BiNbTi2 (P4/mmm); HSE12s; θD^el: 348.1 K
Bi2LaO4Br (P4/mmm), +0.8% uniaxial strain along [100]; DFT-r2SCAN; wavenumber of the lowest-lying optical phonon at the Brillouin zone centre (negative if imaginary): 51.77 cm⁻¹; mean electronic dielectric constant ε∞: 5.470; n_avg (long-wavelength limit, mean over directions): 2.339
Ti3La4O12 (R-3), +0.75% biaxial strain in the (0001) plane; DFT-r2SCAN; V/N: 12.4 Å^3/atom; vs lab value: unstrained Ti3La4O12 (R-3): volume = 12.33 Å³/atom (diffraction)
CO2 (R-3m), at 6 GPa; PBEsol+D3(BJ); wavenumber of the lowest-lying optical phonon at the Brillouin zone centre (negative if imaginary): 250.9 cm⁻¹
Ga2AsPS6Se2 (P1); PET-OMAD-S (machine-learned potential); θD^el: 230.5 K
HgBe3Te4 (P-43m); DFT-PBEsol; V/N: 24.9 Å^3/atom
CuCoLaCa (Amm2), on the lattice of CaLaIrCu; AM05; density of states within about 0.2 eV of the Fermi energy: 0.808 states/eV per atom; average vF: 2.823 10⁵ m/s
Heusler InNi2Mg; HSE03; calculated band gap: 0.00 eV